Calculated properties

When fluorite CaF2 (biaxial ε∥ = +2%, (001) plane) is calculated with SevenNet-0+D3(BJ) (machine-learned potential), the cell volume per atom is 14 Å³ per atom. When unstrained CaF2 (Fm-3m) is measured, the volume is 13.59 Å³/atom (diffraction).
We ran PBE on MnZn4S5 (P3m1, no. 156) and found that its ΔHf is -0.8 eV atom⁻¹.
We ran PW91 on a sheet of MgZnPI (remark: doubtful) and found that its electron affinity is 2.2 eV.
When CaY (Pm-3m, no. 221) is calculated with PBE, the cell volume per atom is 36 Å³ per atom.
We ran PBEsol on Al8NAs4Sb3 (P3m1) (at 1.5 GPa) and found that its a is 4.004 Å, its lattice parameter c is 26.49 Å, its D_calc is 4.041 g cm⁻³, its average nearest-neighbor distance is 2.395 Å, its minimum first-shell distance around Al is 1.851 Å and its longest Al bond length in the first coordination shell is 2.656 Å.
When W3NbS4Te4 (Pm, no. 6) is calculated with r²SCAN+rVV10, the calculated bandgap is 0.0 eV.
We ran HSE06@PBE on a two-dimensional structure of Al4TeSe2S (+6% in-plane biaxial strain) (remark: doubtful) and found that its ionization potential is 6.0 eV.
We ran PET-OMat-S (machine-learned potential) on Sr2BN2Br (R-3m, no. 166) and found that its cell volume per atom is 22 Å³ per atom.
We ran PBE+U on CsRb2CoF5 (P4/mbm, no. 127) and found that its cell volume per atom is 21 Å³ per atom.
We ran PBE on KLaTi2O6 (P4/mmm, no. 123) and found that its ΔHf is -3.0 eV atom⁻¹.
We ran PBE on Pd2GeSi (P2_1/m, no. 11) and found that its ΔHf is -0.5 eV atom⁻¹.
We ran EAM (force field) on antifluorite Mg2Pb (-1.5% [001] uniaxial strain) and found that its lowest zone-center optical phonon frequency (negative if imaginary) is 154.6 1/cm.
We ran PBE+D3(BJ) on Al4Se3Te3 (P2/m, no. 10) (biaxial ε∥ = -0.75%, (001) plane) and found that its cell volume per atom is 24 Å³ per atom.
We ran TPSS on CdGe2ZnSe4 (P4mm, no. 99) (pressure: 3 GPa) and found that its near-Fermi-level density of states (DOS, window half-width ≈ 0.4 eV) is 0.305 states/eV per atom.
When GeGa2Te4 (R-3m, no. 166) (biaxial ε∥ = +1.6%, (0001) plane) is calculated with r²SCAN+rVV10, the near-Fermi-level density of states (DOS, window half-width ≈ 0.2 eV) is 0.372 states/eV per atom.
When MnCoNi (P3m1, no. 156) is calculated with PBEsol, the cell volume per atom is 11 Å³ per atom.